DFT results

GaB7N4P4 in Pmm2
functional: rev-vdW-DF2
lattice parameter a: 5.906 Å
b: 6.705 Å
lattice parameter c: 5.136 Å
theoretical density: 2.656 g/cm3
average nearest-neighbor distance: 1.601 Å

LiCuS in F-43m, at p = 4 GPa
functional: DFT-PBEsol
remark: doubtful
average high-frequency dielectric constant: 7.407

Mo5As4 in I4/m
functional: DFT (LDA)
remark: doubtful: it includes the strain energy of another functional's geometry
formation energy: -0.3 eV per atom

HfTiO4 in I-4m2, at 10 GPa
functional: GW (G0W0 from PBE)
calculated minimum direct band gap: 4.409 eV

VRh2Sn in I4/mmm
functional: DFT-PBEsol
magnetic moment per atom: 0.3 μB per atom

ordered InSb0.5P0.5 in P-4m2
functional: revPBE
volume: 32 Å³/atom

8H-silicon carbide, biaxially strained by +0.75% in the (0001) plane
functional: PBE+D3(BJ)
calculated energy gap: 2.0 eV
measured: unstrained SiC (8-layer polytype, P63mc): band gap = 2.8 eV (optical)

MnFe5Sn2Ge2 in Cm, uniaxial [100] strain of +3%
functional: PBE+rVV10L
calculated energy gap: 0.0 eV

MoReS2Se2 in P-6m2, uniaxial [1-100] strain of -1%
functional: optB88-vdW
D(E) averaged from about 0.2 eV below to about 0.2 eV above EF: 0.365 states/eV per atom

SnNF in F-43m
functional: vdW-DF-C09
volume: 12 Å³/atom

TiRuO3 in R3c, at 7.5 GPa
functional: GLLB-SC
average electron effective mass: 1.72 m₀

RuOS in Pmn21, +1.6% biaxial strain in (001), no Poisson relaxation
functional: DFT-PBEsol
strain energy: 9.151 meV/atom
average in-plane stress (tensile positive): 7.745 GPa

PbZnS2 in R-3m
functional: DFT-PBEsol
bulk elastic modulus: 75 GPa

bismuth antimonate (BiSbO4) in Cmmm, biaxially strained by +0.8% in the (001) plane
functional: DFT (LDA)
average electron effective mass: 0.36 m₀

GeSiO4 in F-43m, at 5 GPa
functional: DFT-PBE
lattice parameter a: 7.630 Å
theoretical density: 2.463 g/cm3
average nearest-neighbor distance: 1.616 Å

GaAl2P3 in P3m1
functional: DFT (LDA)
remark: without LO-TO splitting
top zone-centre optical mode: 451 1/cm

Sn2SiGeO8 in Pmmm, +1% biaxial strain in (001), no Poisson relaxation
functional: AM05
remark: doubtful: the gap is so narrow that the bands may be inverted
average electron effective mass: 0.16 m₀

Sn2GeS3 in P-3m1
functional: DFT (r2SCAN)
remark: doubtful: the gap is so narrow that the bands may be crossed or inverted
calculated minimum direct band gap: 0.019 eV

TiTaGe2Si2 in F222, biaxially strained by -1.6% in the (001) plane
functional: DFT (LDA)
D(E) averaged from about 0.2 eV below to about 0.2 eV above EF: 0.266 states/eV per atom
strain energy: 8.428 meV/atom
average in-plane stress (tensile positive): -6.017 GPa

Rh2Au2CSe in P4mm
functional: SCAN
remark: doubtful
D(E) averaged from about 0.2 eV below to about 0.2 eV above EF: 0.333 states/eV per atom

Zn4SSeTe2 in P3m1
functional: DFT (LDA)
mh* (harmonic average over directions): 0.231 m₀

Sr2HfMnO6 in P4/mmm, at p = 20 GPa
functional: SevenNet-l3i5 (machine-learned potential)
remark: not the ground state
volume: 12 Å³/atom

rhombohedral LaGaO3 in R-3c, +1.5% uniaxial strain along [0001]
functional: DFT (LDA)
remark: doubtful
mh* (harmonic average over directions): 1.585 m₀

Cu2Ag5In3 in Pm, at p = 3 GPa
functional: DFT-PBE
first-shell Cu bond distance (max.): 3.054 Å
relative volume change: -4.077 %

RhCoAl4 in P4/mmm
functional: MACE-MPA-0 (machine-learned potential)
G_VRH: 67.76 GPa
aggregate Young's modulus Y (VRH): 173.7 GPa
c11: 249.9 GPa
c12: 53.17 GPa
c13: 72.24 GPa
c33: 307.8 GPa

antifluorite magnesium plumbide, uniaxial [110] strain of +2%
functional: EAM (force field)
volume: 31 Å³/atom
measured: unstrained Mg2Pb (Fm-3m): volume = 26.38 Å³/atom (293 K, diffraction)

Ni3Sn2Sb2 in Cm
functional: PET-OMat-S (machine-learned potential)
formation energy: -0.2 eV per atom

chromium antimony trisulfide (CrSbS3), 2D slab, biaxial strain ε∥ = +1.2%
functional: DFT (LDA)
remark: doubtful
work function φ: 5.2 eV

Ru2CoAgAl4 in R-3m
functional: DFT (LDA)
D(E) averaged from about 0.2 eV below to about 0.2 eV above EF: 0.387 states/eV per atom

ilmenite-type zinc metastannate in R-3, +1% biaxial strain in (10-10), no Poisson relaxation
functional: DFT-PBEsol
average nearest-neighbor distance: 2.044 Å
shortest bond length from O to its first coordination sphere: 2.038 Å
first-shell O bond distance (max.): 2.322 Å

ordered In0.5Al0.5P in P3m1
functional: DFT-PBEsol
lattice parameter a: 3.999 Å
lattice parameter c: 6.585 Å
theoretical density: 3.710 g/cm3
average nearest-neighbor distance: 2.412 Å

SrZrO2Se in P4/mmm
functional: DFT (LDA)
volume: 18 Å³/atom